According to PET-OMat-S (machine-learned potential), the (110) surface of antifluorite Na2Se (space group Fm-3m) (14.5 Å film) has a surface energy of 0.32 J/m2.

According to LDA, Bi substituting for Hf in monoclinic HfO2 (space group P21/c) (1 in 8) has a net spin moment of the cell of 0.957 μB and a largest spin moment on one atom of 0.163 μB.

At the PBEsol level, the (110) face of CaBi2 (space group Cmcm) (9.1 Å thick) shows a density of states within about 0.2 eV of the Fermi level of 0.406 states/eV per atom.

According to LDA, cuprite (Cu2O) has a calculated band gap of 0.71 eV. Experiment gives it a band gap of 2.17 eV (300 K, direct).

According to PBEsol, CaPbZrTiO6 (space group Pm) (remark: doubtful: the cell and its end members may not have kept one structure) has an energy of mixing from CaPbTi2O6 and CaPbZr2O6 in the Pmm2 structure of 7.526 meV/atom.

At the PET-OMat-S (machine-learned potential) level, the (0001) face of Fe3Ni2 (space group R-3m) (12.1 Å thick) shows a surface energy of 2.22 J/m2.

At the vdW-DF2 level, the point defect Bi_Pb (site 3 of 3) in Mg3Pb3S5Se (space group P3m1) (1 in every 12 substituted) (remark: doubtful: it includes the strain energy of another functional's geometry) shows a substitution energy of 1.56 eV.

At the HSE06 level, As substituting for Se in In4TeSeS2 (space group P3m1) (1 in 4) (remark: doubtful) shows a net spin moment of the cell of 0.500 μB and a largest spin moment on one atom of 0.121 μB.

According to PBE, W3Re (space group Pm-3n) has a calculated band gap of 0.00 eV. Measurements on W3Re (Pm-3n) find a band gap of 0 eV (A15, a metal, no gap).

According to PBEsol, ZrNb2Ga9 (space group C2/m) has a density of 7.847 g/cm³, a mean distance to the nearest neighbour of 2.677 Å, a lattice constant a of 13.92 Å, a lattice constant b of 5.383 Å, a lattice constant c of 5.159 Å and a β of the conventional cell of 97.90 °.

At the PET-MAD-S 1.6 (machine-learned potential) level, a neutral Si vacancy (site 8 of 9) in Si3C (space group P3m1) (36-atom cell, C-rich) shows a formation energy of -0.04 eV.

According to HSEsol, a two-dimensional crystal of BN (space group P-6m2) (layer count 2) has a calculated smallest direct gap of 5.914 eV. Experimentally, BN (hexagonal (layered), P63/mmc) has a smallest direct gap of 6.42 eV (film, 300 K, photocurrent excitation spectroscopy).